DFT (PBEsol) predicts that Ca5Pb4Al (P4/mmm) (at 2 GPa) has a calculated band gap of 0.00 eV.

DFT (PBEsol) predicts that Pd2Se (P6_3/mmc) has a density of states within about 0.2 eV of the Fermi level of 0.573 states/eV per atom.

HSE06 hybrid DFT gives In2GaBP4 (Pmm2) a calculated band gap of 1.24 eV.

r2SCAN meta-GGA gives YRh2GaPb (P4/nmm) a formation energy of -0.59 eV/atom.

r2SCAN meta-GGA predicts that Ru4CuAl5 (P4/mmm) has a volume of 13.2 Å³/atom.

r2SCAN+rVV10 predicts that AgNCO (Pm) has a volume of 13.3 Å³/atom.

rVV10 predicts that CS2 (carbon disulfide) (P4_2/mnm) has a lowest optical phonon at the zone centre (negative if imaginary) of 54.93 cm⁻¹.

rMS-RPBEl gives Mg4Hf4Cu3AgAu4 (P-43m) (remark: doubtful: it includes the strain energy of another functional's geometry) a formation energy of -0.41 eV/atom.

mBJ predicts that NaCaTlSi (F-43m) has a calculated smallest direct gap of 0.491 eV.

TM predicts that YCr2AlO6 (R3) (R3-type order, 12% pairs of dissimilar atoms) (remark: not the ground state) has a net magnetic moment of 0.60 μB/atom.

DFT-LDA gives C2H6I5SeTa (Cmc21) (remark: doubtful) a hole mass (harmonic mean over directions) of 1.893 m_e.

MACE-MPA-0 (machine-learned potential) predicts that SnHg3Se4 (I-42m) (+2% uniaxial deformation along [100]) has an energy relative to the unstrained cell of 0.348 meV/atom and a uniaxial stress, positive in tension of 0.231 GPa.

DFT (PBEsol) gives MAX-phase Ti2GaC a density of states within about 0.2 eV of the Fermi level of 0.335 states/eV per atom.

optB88-vdW gives manganese aluminum boride MAB phase (Cmmm) (under biaxial strain of +2.4% in the (100) plane) a density of states within about 0.2 eV of the Fermi level of 0.503 states/eV per atom, a spin polarisation near the Fermi level of 46.62 % and a largest spin moment on one atom of 0.483 μB. When unstrained Mn2AlB2 (Cmmm) is measured, the ordered moment is 0.71 μB (for Mn, at 1.6 K, by neutron diffraction).

MS2 gives MnNi6In (P4/mmm) (remark: doubtful) a formation energy of -0.11 eV/atom.

PBEsol+DMFT gives K2RuH6 (P-3m1) a largest lasting moment of a d shell in the paramagnet of 0.022 μB and a largest instantaneous moment of a d shell of 1.318 μB.

r2SCAN meta-GGA predicts that CmPd3 (Pm-3m) (uniaxially strained by +3% along [110], zero transverse strain) has a calculated band gap of 0.00 eV.

DFT-LDA predicts that CsGaCl3 (Pm-3m) has a volume of 25.4 Å³/atom.

r2SCAN meta-GGA predicts that Pt2RuAl4 (R3m) has a density of 9.503 g/cm³, a mean distance to the nearest neighbour of 2.560 Å, a lattice constant a of 2.869 Å, a lattice constant c of 44.05 Å and a mean distance from the Pt site to its 12 nearest neighbours of 2.757 Å.

HSE06+D3 predicts that C6N4 (tetracyanoethylene) (P2_1/c) has a lattice constant a of 6.957 Å, a lattice constant b of 6.125 Å, a lattice constant c of 9.586 Å, a density of 1.343 g/cm³, a mean distance to the nearest neighbour of 1.194 Å and a β of the conventional cell of 129.1 °. In the lab, it shows b = 6.21 Å (295 K, X-ray diffraction, on the paper's own axes).

DFT (PBEsol) gives Zn3Pb2S4Se (I-4m2) a formation energy of -0.54 eV/atom.

PET-OMat-S (machine-learned potential) gives BeSiAs2 (Amm2) a bulk modulus of 72 GPa.

HISS gives NbP (niobium phosphide) (Pnma) a density of states within about 0.4 eV of the Fermi level of 0.335 states/eV per atom.

HSE06 hybrid DFT predicts that MnP-type iridium monosilicide (Pnma) (+3% uniaxial deformation along [010]) has a density of states within about 0.2 eV of the Fermi level of 0.347 states/eV per atom.